DFT results

tetragonal V$_2$CrNi$_9$ (space group #123) by r²SCAN -> vanadium 3d occupation number per atom 3.9, vanadium 3d band centre (filled states only, Fermi level at zero) -2.96 eV, chromium 3d occupation number per atom 5.1, chromium 3d band centre (filled states only, Fermi level at zero) -2.06 eV, nickel 3d occupation number per atom 8.8, nickel 3d band centre (filled states only, Fermi level at zero) -2.42 eV
triclinic AuGe$_{12}$Si$_{16}$P$_3$ (space group #1) by HSE -> calculated E$_g$ (direct) 0.64 eV, calculated band gap with SOC 0.43 eV, calculated min. direct gap (incl. SOC) 0.60 eV
orthorhombic NdRhSi$_2$ (space group #63) by r²SCAN (remark: metallic, and in good metals electrons carry most of the heat) -> carrier thermal conductivity at 300 K according to the Wiedemann–Franz law 23 W m⁻¹ K⁻¹, K/μ 2.50, speed of longitudinal sound waves 5.36 km s⁻¹, transverse elastic wave velocity v$_t$ 2.74 km s⁻¹, Debye-averaged speed of sound 3.07 km s⁻¹, Debye temp. 345 K, minimum lattice thermal conductivity κ$_{min}$ 0.86 W m⁻¹ K⁻¹
orthorhombic Mn$_3$Co$_2$RuAs$_3$ (space group #38) by r²SCAN -> shear modulus G 57.0 GPa, E-modulus 149 GPa, Poisson's ratio 0.31, mass per unit volume 8.19 g cm⁻³, bulk modulus of elasticity 131 GPa, A^U 0.19
tetragonal NaCdInF$_6$ (space group #102) by r²SCAN -> ΔE$_f$ -2.76 eV per atom
tetragonal MnFe$_2$Rh$_9$ (space group #123) by r²SCAN -> site-resolved magnetic moment (Mn) -3.74 μB, site-resolved magnetic moment (Fe) 3.36 μB
V6Ru5Ir (space group P2/m) by r²SCAN -> ρ × λ (worst axis) 47.7 ×10⁻¹⁶ Ω m²
LaScP2 (space group R-3m) by r²SCAN -> bulk modulus 86 GPa
tetragonal ZrCuSiP (space group #129) by r²SCAN -> absorption cross section per unit volume of a small sphere in water from 400 to 700 nm 12 μm²/μm³, absorption cross section per unit volume of a small sphere in water from 700 to 1350 nm 4.9 μm²/μm³
Sc2ZrN (space group Immm) by r²SCAN -> V$_{zz}$(Sc) 2.33 ×10²¹ V/m², asymmetry parameter η of the Sc EFG tensor 0.96, Sc NQCC (absolute value) 12.4 MHz, frequency of the uppermost Sc NQR line 2.39 MHz, V$_{zz}$(Zr) -15.6 ×10²¹ V/m², asymmetry parameter η of the Zr EFG tensor 0.10
PbYInBr6 (space group P-31c) by r2SCAN+rVV10 -> mean atomic volume 36.6 A^3/atom
rhombohedral Ni$_2$PtSi$_4$ (space group #166) by r²SCAN -> ρ × λ (worst axis) 24.9 ×10⁻¹⁶ Ω m²
triclinic Ag$_2$Zn$_2$Mo$_3$O$_{12}$ (space group #1) by HSE -> calculated E$_g$ (direct) 3.64 eV, calculated band gap with SOC 3.54 eV
PdNpI6 (space group C2/m) by HSE -> calculated energy gap 1.59 eV
rhombohedral LiTb$_2$FeO$_6$ (space group #148) by r2SCAN+U -> ⟨q$_{Bader}$⟩(Li) 0.89 e, ⟨q$_{Bader}$⟩(Tb) 2.21 e, ⟨q$_{Bader}$⟩(Fe) 1.99 e, ⟨q$_{Bader}$⟩(O) -1.22 e
Si (space group Ia-3) by HSE -> calculated energy gap 0.00 eV [experiment: band gap = 0.03 eV (far-infrared transmission)]
AlCl5 (space group Cm) by r2SCAN with spin–orbit coupling -> SOC-induced valence-band spin splitting 0.00 meV, spin-orbit-induced spin splitting in the conduction band 0.00 meV
Ba4BiSbO (space group I4mm) by r2SCAN shifted to the HSE06 gap with spin–orbit coupling -> long-wavelength limit of the optical refractive index n$_∞$ 2.95, optical permittivity ε$_{opt}$ 8.69, RI at 589 nm 3.56, birefringence in the long-wavelength limit 0.091, birefringence at a wavelength of 589 nm 0.212, E$_{onset}$ (direct absorption, α = 1/μm) 0.85 eV
tetragonal RbBaUSe$_4$ (space group #107) by r2SCAN+rVV10 -> Ba NQCC (absolute value) 28.1 MHz, frequency of the uppermost Ba NQR line 14.1 MHz
C16H16ClNO2S (space group P-1) by r2SCAN+rVV10 -> average QTAIM atomic volume of C 10.6 Å³, average QTAIM atomic volume of H 6.3 Å³, average QTAIM atomic volume of O 18.0 Å³, average QTAIM atomic volume of N 13.8 Å³, average QTAIM atomic volume of S 6.9 Å³, average QTAIM atomic volume of Cl 30.1 Å³
rhombohedral RbBiS$_2$ (space group #166) by r2SCAN+rVV10 -> shear modulus G 25.2 GPa, E-modulus 63.5 GPa, Poisson's ratio 0.26, mass per unit volume 5.25 g cm⁻³, bulk modulus of elasticity 44.4 GPa, A^U 1.2
triclinic C$_7$H$_3$Cl$_2$NO (space group #2) by r2SCAN+rVV10 -> electron effective mass 2.50 m_0
triclinic KIBr$_6$ (space group #1) by r2SCAN+rVV10 -> shortest Br–Br distance 2.38 angstrom, NN I–Br separation 2.65 angstrom, NN K–Br separation 3.22 angstrom
trigonal Ba$_3$CuFe$_2$O$_9$ (space group #164) by r2SCAN+U -> shear modulus G 67.7 GPa, E-modulus 175 GPa, Poisson's ratio 0.29, mass per unit volume 6.54 g cm⁻³, bulk modulus of elasticity 140 GPa, A^U 1.1
monoclinic Mn$_2$NbV$_3$O$_{12}$ (space group #6) by r2SCAN+U -> ⟨q$_{Bader}$⟩(Mn) 1.66 e, ⟨q$_{Bader}$⟩(Nb) 2.81 e, ⟨q$_{Bader}$⟩(V) 2.34 e, ⟨q$_{Bader}$⟩(O) -1.09 e
rhombohedral Ag$_3$TeSe$_3$Br (space group #160) by r2SCAN+rVV10 -> energy above the ground-state hull 28 meV/atom, crystal binding energy relative to isolated atoms 2.85 eV per atom, mass per unit volume 5.73 g cm⁻³, formation enthalpy with spin-orbit coupling -0.141 eV per atom
monoclinic WP$_3$O$_9$ (space group #9) by HSE -> calculated energy gap 3.57 eV
tetragonal BaNiSe$_2$ (space group #129) by r²SCAN -> ρ × λ (worst axis) 408 ×10⁻¹⁶ Ω m²
orthorhombic NiGeTe (space group #31) by r²SCAN -> elastic tensor component C$_{44}$ 70.5 GPa, elastic tensor component C$_{55}$ 44.4 GPa, elastic tensor component C$_{66}$ 65.2 GPa
Sc2GeN (space group R-3m) by r²SCAN -> ħω_p 4.03 eV, RMS Fermi velocity 6.06 ×10⁵ m/s, ρ$_{0λ}$ product 19.6 ×10⁻¹⁶ Ω m², ω$_p$,min 2.18 eV, ω$_p$,max 4.69 eV, best-axis ρλ 15.0 ×10⁻¹⁶ Ω m²
tetragonal Ag$_6$TaVS$_8$ (space group #115) by HSE -> calculated energy gap 1.87 eV
Y2ZrPd3Al3 (space group Amm2) by r²SCAN -> reflectance (λ = 450 nm) 53 %, reflectance (λ = 550 nm) 56 %, reflectance (λ = 633 nm) 53 %, reflectance (λ = 650 nm) 52 %